Calculated properties

Cu₂VS₄ (space group P-42m, tetragonal) was studied in r2SCAN+rVV10 (remark: doubtful: it includes the strain energy of another functional's geometry), where its E_form equals -0.65 eV/atom.

Ti₂NiPd₂ (space group Cm, monoclinic) was studied in AM05 (remark: doubtful: it includes the strain energy of another functional's geometry), where its energy relative to the composition-weighted average of Ti₂Ni₃ and Ti₂Pd₃ in their C2/m forms equals 22.18 meV atom⁻¹.

Within r2SCAN meta-GGA, Zr₄Fe₄AlGa (space group C2/m, monoclinic) is found to have a mass density of 7.096 g/cm³, a mean distance to the closest neighbouring atom of 2.422 Å, a length of lattice vector a of 8.673 Å, a lattice parameter b of 5.148 Å, a lattice parameter c of 8.128 Å and a conventional unit cell angle β of 117.9 degrees.

Na₆OTe₂ (space group Fm-3m, cubic) was studied in DFT (PBEsol), where its frequency of the lowest Γ-point optical mode (negative values denote imaginary frequencies) equals 27.36 cm-1 and its double refraction (ne − no) equals 0.000.

TiVN (space group P3m1, trigonal) was studied in HSE06 hybrid DFT, where its frequency of the lowest Γ-point optical mode (negative values denote imaginary frequencies) equals 195.3 cm-1.

ScNi3B2 (space group P6/mmm) was studied in HSE06 hybrid DFT, where its computed E_gap equals 0.00 eV.

Within r2SCAN meta-GGA, MoCo₃Si₄ (space group R3, rhombohedral) is found to have a length of lattice vector a of 6.376 Å, a lattice parameter c of 8.015 Å, a mass density of 6.798 g/cm³ and a mean distance to the closest neighbouring atom of 2.309 Å.

HInS2 (space group R3m) was studied in DFT (PBEsol) (remark: without LO-TO splitting), where its highest phonon wavenumber at q = 0 (without LO–TO splitting) equals 1804 cm-1.

Within HSE06 hybrid DFT, ordered PbS₀.₂₅Te₀.₇₅ (space group C2/m, monoclinic) is found to have a computed E_gap of 1.13 eV.

Within DFT (PBEsol), TaNb₆Pd (space group I4/mmm, tetragonal) is found to have a mean atomic volume of 17.2 Å³ per atom.

Within optB88-vdW, MgZnO2 (space group P4/nmm) is found to have a mean atomic volume of 9.9 Å³ per atom.

Within M06-SX, CsAg2I3 (space group Immm) is found to have an electron band mass of 0.24 m₀.

LaIn₂NC₂ (space group P-3m1, trigonal) was studied in r2SCAN meta-GGA, where its mean atomic volume equals 15.2 Å³ per atom.

Cr2Co (space group Fd-3m) (-1.5% biaxial strain in the (111) plane) was studied in HSE06 hybrid DFT, where its frequency of the lowest Γ-point optical mode (negative values denote imaginary frequencies) equals -244.8 cm-1.

Cu₂HgBr₂I₂ (space group P1, triclinic) was studied in WC (remark: without LO-TO splitting), where its highest phonon wavenumber at q = 0 (without LO–TO splitting) equals 176 cm-1.

SrO₂ (space group C2/c, monoclinic) (-2.25% biaxial strain in the (001) plane) was studied in mTASK, where its computed minimum direct band gap equals 5.230 eV.

Ru₃AlNi₂ (space group P3m1, trigonal) was studied in DFT-LDA, where its computed E_gap equals 0.00 eV.

Within optB86b-vdW, TaTiN₂ (space group Pmma, orthorhombic) is found to have a computed E_gap of 0.00 eV.

Within r2SCAN meta-GGA, NbHf₂SiC₄ (space group P3m1, trigonal) (on the lattice of NbTi2SiC4) is found to have a mean distance to the closest neighbouring atom of 1.967 Å and an avg. NN distance at the Hf site (4 neighbors) of 2.074 Å.

Ta₂NbSi₂ (space group P4/mbm, tetragonal) was studied in rMS-RPBEl, where its density of states within about 0.4 eV of the Fermi energy equals 0.540 states/eV per atom and its energy relative to the composition-weighted average of Nb₃Si₂ and Ta₃Si₂ in their P4/mbm forms equals 16.52 meV atom⁻¹.

Within GFN1-xTB (tight binding), chalcopyrite Ga₀.₅Al₀.₅P (-1.5% biaxial strain in the (001) plane) is found to have an energy relative to the unstrained structure of 3.333 meV atom⁻¹ and an avg. in-plane stress (+ = tension) of -1.657 GPa.

Hg₃SbI₃ (space group Pm, monoclinic) was studied in PBEsol+D3(BJ), where its frequency of the lowest Γ-point optical mode (negative values denote imaginary frequencies) equals 16.67 cm-1.

HfCuSi₂ (space group P4/nmm, tetragonal) (-1.2% biaxial strain in the (001) plane) was studied in HSE06 hybrid DFT (remark: without LO-TO splitting), where its highest phonon wavenumber at q = 0 (without LO–TO splitting) equals 363 cm-1.

Sn3S2Te (space group P-3m1) (on the lattice of Pb3S2Te) was studied in r2SCAN meta-GGA, where its mean distance to the closest neighbouring atom equals 3.045 Å and its avg. NN distance at the Sn site (6 neighbors) equals 3.082 Å.

Within HSE06 hybrid DFT, orthorhombic ZnGeN₂ (space group Pna2₁, orthorhombic) (+2% uniaxial strain along [100], other dimensions held) is found to have a computed E_gap of 3.16 eV. As measured, unstrained ZnGeN2 (Pna21) has a band gap of 3.2 eV.

Within MACE-MPA-0 (machine-learned potential), BaPdAgGa (space group R3m, rhombohedral) is found to have a shear modulus (VRH average) of 16.18 GPa, an isotropic Young's modulus in the Voigt–Reuss–Hill (VRH) scheme of 42.99 GPa, a single-crystal elastic constant C11 of 79.48 GPa, a single-crystal elastic constant C12 of 46.03 GPa, a single-crystal elastic constant C13 of 19.82 GPa and a single-crystal elastic constant C33 of 58.78 GPa.

Within rVV10, OsTlOCl4 (space group C2/m) (+1% biaxial strain in the (100) plane) is found to have a density of states within about 0.2 eV of the Fermi energy of 0.571 states/eV per atom, an energy relative to the unstrained structure of 2.210 meV atom⁻¹ and an avg. in-plane stress (+ = tension) of 1.515 GPa.

ScAlO₃ (space group Pmn2₁, orthorhombic) was studied in DFT (PBEsol), where its mean atomic volume equals 16.3 Å³ per atom. Experimentally, ScAlO3 (Pnma) has a volume of 9.30 Å³/atom (293 K, diffraction).

Within DFT-LDA, MgHgZnSe₃ (space group Pmm2, orthorhombic) is found to have an electron band mass of 0.05 m₀.

Within HSE06 hybrid DFT, NiZnAl (space group P4₂/mmc, tetragonal) is found to have a density of states within about 0.2 eV of the Fermi energy of 0.281 states/eV per atom, a shear modulus (VRH average) of 62.39 GPa, an isotropic Young's modulus in the Voigt–Reuss–Hill (VRH) scheme of 158.2 GPa, a single-crystal elastic constant C11 of 221.9 GPa, a single-crystal elastic constant C12 of 33.09 GPa and a single-crystal elastic constant C13 of 64.97 GPa.

wolframite-type ScTaO₄ (-1% uniaxial strain along [100]) was studied in r2SCAN meta-GGA (remark: without LO-TO splitting), where its highest phonon wavenumber at q = 0 (without LO–TO splitting) equals 834 cm-1.

AlPOTeSe₂ (space group P1, triclinic) was studied in DFT (PBEsol), where its frequency of the lowest Γ-point optical mode (negative values denote imaginary frequencies) equals 45.18 cm-1, its average electronic part of the relative permittivity equals 7.019 and its directionally averaged long-wavelength refractive index equals 2.649.